- barium platinum antimonide (BaPtSb) (P-6m2): r2SCAN formation energy -1.09 eV/atom
- La3Au3Bi4 intermetallic (I-43d): HSE06 formation energy -0.96 eV/atom
- D03 NdMg3: r2SCAN+rVV10 formation energy -0.14 eV/atom
- SrZrSe3 (Pnma): HSE06+D3 formation energy -1.89 eV/atom
- silver cadmium aluminum telluride (AgCdAlTe3) (Cc): r2SCAN formation energy -0.46 eV/atom
- Na2ZnGeO4 (Pc): r2SCAN formation energy -1.89 eV/atom
- MnInTeO6 (Pc): r2SCAN+U formation energy -1.64 eV/atom
- CuIn3P2Te2 (P-4m2): HSE06 formation energy -0.37 eV/atom
- perovskite HoVO3: r2SCAN+U formation energy -3.33 eV/atom
- 1T-PtTe2: optB86b-vdW formation energy -0.38 eV/atom [observed: formation enthalpy = -14 kcal/mol (298 K)]
- CsCl-type AgF: r2SCAN formation energy -1.13 eV/atom [observed: AgF (Fm-3m): formation enthalpy = -205 kJ/mol, or -1.06 eV per atom (at 298 K, from a thermochemical table)]
- fcc Au: r2SCAN formation energy 0.00 eV/atom
- magnesium cadmium selenide (Mg4CdSe5) (P3m1): r2SCAN formation energy -1.33 eV/atom
- CaHf3N4 (Cmmm): r2SCAN formation energy -1.88 eV/atom
- ZnGeTeO6 (P312): r2SCAN formation energy -1.43 eV/atom
- magnesium beryllium telluride (MgBeTe2) (I-42d): HSE06 formation energy -0.73 eV/atom
- titanium vanadium oxide (Ti2VO5) (C2/c): r2SCAN formation energy -3.11 eV/atom
- TlCuTiS3 (P21/m): r2SCAN+rVV10 formation energy -1.00 eV/atom
- Cu2GaAlSe2S2 (C2): HSE06 formation energy -0.78 eV/atom
- Ta6MoFe (I4/mmm): r2SCAN formation energy -0.05 eV/atom
- Ba3MgRu2O9 (P63/mmc): r2SCAN formation energy -2.34 eV/atom
- silver tungsten oxide (Ag4W5O17) (P-1): HSE06 formation energy -1.66 eV/atom
- OsTe2 (Pnnm): r2SCAN formation energy -0.15 eV/atom
- zirconium germanide (ZrGe) (Pm-3m): r2SCAN formation energy -0.40 eV/atom